DFT results

* Heusler GdPd<sub>2</sub>In: GGA-PBE G 24.5 GPa, Young modulus 68 GPa
* Ca1 Na1 Sb1 (F-43m, no. 216): an optimally tuned hybrid (PBE-based) tuned fraction of short-range exact exchange 42.8 %, Wannier spread Ω of the orbital used for tuning 3.58 Å²
* Ca3SnH2 (Cmcm): r²SCAN E<sub>hull</sub> (compound itself excluded from the hull) -30 meV/atom
* Co1 Fe3 P4 (Pmc2<sub>1</sub>, no. 26): r²SCAN site magnetic moment (max.) 1.03 Bohr magnetons, volume magnetization μ<sub>0M</sub> 0.00 T, Fermi-level spin polarization magnitude 0.0 %
* rhombohedral CsGeBr<sub>3</sub>: r2SCAN+rVV10 ΔE for Br(s) release 1.04 eV per Br atom, first-step mass loss due to Br release 35.9 %
* Ca1 K1 P1 (P-6m2, no. 187): HSEsol calculated smallest direct gap 0.81 eV, ρ<sub>calc</sub> 1.82 g/cm³, E<sub>hull</sub> (compound itself excluded from the hull) 277 meV/atom
* CaBr2 (P-3m1): GGA-PBE volume per atom 38.1 Å3/atom; vs observed: CaBr2 (Pnnm): volume = 32.74 Å³/atom (diffraction)
* Fe4 Mn1 Sc1 Si4 (Pmc2<sub>1</sub>, no. 26): r²SCAN volume per atom 12.7 Å3/atom
* B5 Be1 Y3 (P-62m, no. 189): r²SCAN B p-projected N(E<sub>F</sub>) 0.123 per eV per atom of any kind
* Bi1 F6 Na2 (P4<sub>2</sub>/mnm, no. 136): TASK calculated difference between the minimum direct gap and the fundamental gap with the TASK functional 2.47 eV
* Br4 Mg1 Ni1 (R-3m, no. 166): r2SCAN+rVV10 (remark: the magnetic order is undecided) site magnetic moment (max.) 1.55 Bohr magnetons, volume magnetization μ<sub>0M</sub> 0.16 T, ferromagnetic stabilization energy relative to the lowest competing magnetic order 0.0 meV per magnetic atom
* Ba1 Fe8 La1 (P4/mmm, no. 123): r²SCAN magnetic moment 0.00 μB/atom
* Bi2 I5 La1 (P2<sub>1</sub>/m, no. 11): r2SCAN+rVV10 volume per atom 40.6 Å3/atom
* Au1 C3 Hg1 K1 N3 (C2/m, no. 12): GGA-PBEsol E<sub>f</sub> 0.27 eV per atom
* Cl2 Mn1 (I-42d, no. 122): PBE+U ρ<sub>calc</sub> 2.05 g/cm³; vs observed: Cl2 Mn1 (scacchite, R-3m): density = 2.977 g/cm³ (298 K, specific gravity)
* Ba1 Pt1 Te1 (P2<sub>1</sub>3, no. 198): HSE calculated smallest direct gap 0.94 eV
* Bi1 O3 Rh1 (Pnma, no. 62): r2SCAN+rVV10 ρ<sub>calc</sub> 9.92 g/cm³, E<sub>hull</sub> (compound itself excluded from the hull) 25 meV/atom, E<sub>coh</sub> per atom 4.52 eV per atom
* Ac1 Os4 P4 Y1 (P4/mmm, no. 123): r²SCAN ρ<sub>calc</sub> 11.45 g/cm³, E<sub>hull</sub> (compound itself excluded from the hull) 53 meV/atom, E<sub>coh</sub> per atom 6.22 eV per atom, D(E<sub>F</sub>) 0.36 per eV per atom
* Ba3ThSe7 (Imm2): r2SCAN+rVV10 magnetic moment 0.00 μB/atom
* H2 Li1 Mn1 (R-3m, no. 166): r²SCAN ρ<sub>calc</sub> 3.29 g/cm³, E<sub>coh</sub> per atom 2.52 eV per atom, D(E<sub>F</sub>) 0.133 per eV per atom
* Ba1 Li1 Sb1 (P6<sub>3</sub>/mmc, no. 194): HSE magnetic moment 0.00 μB/atom
* Na5TaO5 (C2/c): r2SCAN+rVV10 G 32 GPa, Young modulus 81 GPa
* F6 Fe1 Rh1 (R-3, no. 148): r²SCAN E<sub>f</sub> -2.20 eV per atom
* LuFeO3 (Cmcm): r2SCANh calculated band-gap energy 2.53 eV; vs observed: LuFeO3 (orthorhombic perovskite, Pnma): band gap = 2.06 eV (powder, UV-vis absorbance)
* Co4 La1 Zn1 (P-6m2, no. 187): r²SCAN magnetic moment 0.90 μB/atom
* Bi1 O6 Ra2 Ta1 (R3, no. 146): HSE calculated band-gap energy 4.93 eV
* CsBi (P21/c): r2SCAN+rVV10 ρ<sub>calc</sub> 5.80 g/cm³, E<sub>hull</sub> (compound itself excluded from the hull) -41 meV/atom, E<sub>coh</sub> per atom 2.20 eV per atom
* Au1 La1 Te1 (F-43m, no. 216): GGA-PBE E<sub>f</sub> -1.02 eV per atom
* Cr3TeBr4Cl3 (P3m1): HSE calculated smallest direct gap 2.73 eV
* Ca1 Sn1 Sr1 (Pnma, no. 62): HSE calculated smallest direct gap 0.66 eV, ρ<sub>calc</sub> 3.88 g/cm³
* Pb2ThTe4 (I-42d), no spin: r2SCAN+rVV10 volume per atom 32.4 Å3/atom
* C1 In2 N2 O2 (P2/m, no. 10): HSE calculated band-gap energy 3.81 eV